DFT results

| Compound | Space group | Theory | Volume [Å³/atom] | observed |
|---|---|---|---|---|
| Hf6In2N | Fm-3m | r²SCAN | 19.5 | - |
| FeAlSi | I4mm | r²SCAN | 12.1 | - |
| La3Mg7Sn4 | C2/m | r²SCAN | 26.2 | - |
| La₂O | R3̄m | rev-vdW-DF2 | 25.1 | - |
| Nb3W | Fm-3m | r²SCAN | 17.4 | - |
| calcite-type scandium borate | - | HSE06 | 10.0 | volume = 9.93 Å³/atom (diffraction) |
| As₂Ca | I4₁22 | r²SCAN | 31.3 | - |
| Ge₆NiY₂ | Amm2 | r²SCAN | 19.1 | - |